First-principles data

Formula	Symmetry	Theory	Result	observed
defect chalcopyrite cadmium aluminum selenide	-	r2SCAN+rVV10	volume 25.5 Å³/atom	volume 25.20 Å³/atom (diffraction)
BaCo2Sn2O7	C2/m	r2SCAN+U and PBEsol+U	strongest infrared line 289 cm-1; strongest infrared line's intensity 1156 km/mol; total infrared intensity 8612 km/mol; highest polar longitudinal frequency 771 cm-1	-
Ho3Rh9Sn3Si2	P-62m	DFT-r2SCAN	plasma energy 2.4 eV; root mean square Fermi speed 0.45 ×10⁶ m/s; coupling weighted logarithmic mean phonon energy 11 meV; coupling weighted root mean square phonon energy 16 meV; lambda times mean square phonon energy 51 meV²; phonon energy below which half of lambda lies 9.9 meV	-
wurtzite ZnSe	P63mc	DFT-r2SCAN	spontaneous polarisation 57.7 μC/cm²; switching barrier upper bound 190 meV/atom; polar well depth upper bound 190 meV/atom; ideal switching field upper bound 37.6 MV/cm; non-polar reference's energy above the crystal 190 meV/atom	-